ordered Zr₀.₅Ti₂.₅S₄ (Cmmm) by DFT-r2SCAN => volume per atom 17.2 Å3/atom
CaAuGe2 (Cmcm) by DFT-r2SCAN => volume per atom 21.4 Å3/atom
IrPdNi4Ge4Si2 (I4mm) by DFT-r2SCAN => volume per atom 13.8 Å3/atom
Ba₃SrTa₂O₉ (P6₃/m), at a pressure of 9 GPa by optPBE-vdW => volume per atom 15.5 Å3/atom [experiment: Ba3SrTa2O9 (P63/m) at ambient pressure: volume 16.35 Å³/atom (diffraction)]
NbS₂ (P6₃/mmc) by rev-vdW-DF2 => volume per atom 18.8 Å3/atom
VMoRh₁₀ (Imm2) by SevenNet-0 (machine-learned potential) => volume per atom 14.2 Å3/atom
CGa₄Br₆O (R3m), at a pressure of 1 GPa by rVV10 => volume per atom 27.6 Å3/atom
AlAsSiS (P3m1) by rev-vdW-DF2 => volume per atom 22.6 Å3/atom
BaPbTi2O6 (Amm2) by PET-MAD-S 1.6 (machine-learned potential) => volume per atom 12.8 Å3/atom
BaSnO3 (R-3), at 15 GPa by DFT-HSE06 => volume per atom 14.3 Å3/atom [experiment: BaSnO3 (Pm-3m) at ambient pressure: volume 13.87 Å³/atom (diffraction)]
In₂Al₅Sb₆As (R3m) by DFT-PBEsol => volume per atom 29.8 Å3/atom
V₂NiAl₂B₂ (Cmmm) by SevenNet-l3i5 (machine-learned potential) => volume per atom 10.8 Å3/atom
MnNi₆Zn (P-6m2), -2.4% uniaxial strain parallel to [1-100] by DFT-r2SCAN => volume per atom 11.1 Å3/atom
KNaCu2S2 (Cm) by DFT-PBEsol (remark: doubtful: it relaxed to a cell whose proportions differ from the given one's by over 8%) => volume per atom 19.4 Å3/atom
BeHg₃S₄ (P-43m), under biaxial strain of -1.2% in the (001) plane by DFT-r2SCAN => volume per atom 22.4 Å3/atom
ScInGa2Se6 (Imm2) by MACE-MPA-0 (machine-learned potential) => volume per atom 26.4 Å3/atom
ordered LaAs₀.₅Sb₀.₅ (P4/mmm) by PET-OMAD-S (machine-learned potential) => volume per atom 31.6 Å3/atom
CuAlSnSe₄ (Imma) by DFT-PBEsol => volume per atom 22.0 Å3/atom
C5H5BrClN (Pca21), at 1 GPa by rVV10 => volume per atom 11.6 Å3/atom [experiment: C5H5BrClN (Pca21) at ambient pressure: volume 12.89 Å³/atom (297 K, diffraction)]
NaLiTiF₆ (P312) by OFR2 => volume per atom 11.3 Å3/atom
Ta₂CoIrGe₂ (Pmc2₁), under biaxial strain of -1.2% in the (100) plane by DFT-r2SCAN => volume per atom 14.5 Å3/atom
YNi₅Al₂ (I4/mmm) by PET-OMat-S (machine-learned potential) => volume per atom 13.2 Å3/atom
Y₂SO₆ (I-42m) by DFT-PBEsol => volume per atom 12.5 Å3/atom
TaCoAl (P-62m) by SevenNet-l3i5 (machine-learned potential) => volume per atom 14.2 Å3/atom
SnSTe (P3m1) by rVV10 => volume per atom 28.2 Å3/atom
Au₃Bi (Pmmn) by DFT-HSE06 => volume per atom 20.8 Å3/atom
Pd4In3 (I4/mmm) by SOGGA11 => volume per atom 18.6 Å3/atom
Ta₂V₃W (R-3m), under biaxial strain of -2% in the (11-20) plane by DFT-r2SCAN => volume per atom 15.2 Å3/atom
Rb₂MgCdF₆ (Fm-3m) by DFT-PBEsol => volume per atom 15.1 Å3/atom
Pd₅Ag₂Te (I4mm) by vdW-DF-C09 => volume per atom 16.2 Å3/atom
SrNiGa₂ (Cmcm) by SevenNet-l3i5 (machine-learned potential) => volume per atom 21.1 Å3/atom
Cd₄Hg₂SeTe₅ (Cm) by DFT-PBEsol => volume per atom 33.4 Å3/atom